Computed values

1. Cs2NiTeO6 (space group P-3m1, #164), at 8 GPa: evGW@r²SCAN computed E_gap 4.94 eV
2. Y2CBrCl (space group P1, #1): N12-SX computed E_gap 1.62 eV
3. Li2CaPbCl6 (space group R3), +3% uniaxial strain along [0001], other dimensions held: PBEsol computed E_gap 4.12 eV
4. Heusler NbCo2Al, at 2 GPa: HSE06 computed E_gap 0.00 eV
5. In3AsSb2 (space group P-3m1, #164), +1.6% axial strain along [0001] at fixed cross-section: HSE06 computed E_gap 0.00 eV
6. MgZnPbVO6 (space group R3, #146): LDA computed E_gap 0.00 eV
7. GeSe2 (space group I-42d, #122), -1.5% biaxial strain in (110), no Poisson relaxation: MVS computed E_gap 2.49 eV [measured: unstrained GeSe2 (amorphous): optical gap = 2.1 eV (298 K)]
8. C4Cl4S3 (space group P-1), at 3 GPa: B3PW91 computed E_gap 3.22 eV
9. fcc Ar (space group Fm-3m), at 6 GPa: HSE06+D3 computed E_gap 11.08 eV [measured: Ar (Fm-3m) at ambient pressure: band gap = 14.2 eV (exciton series limit in absorption and reflection)]
10. stannite Cu2HgSiTe4, uniaxial strain ∥ [100]: -1%: HSE06 computed E_gap 0.86 eV
11. Sr2ScFe3O9 (space group P-3m1, #164): r²SCAN computed E_gap 0.00 eV
12. PbCoS2 (space group P4/nmm, #129): HSE06 (remark: doubtful) computed E_gap 0.66 eV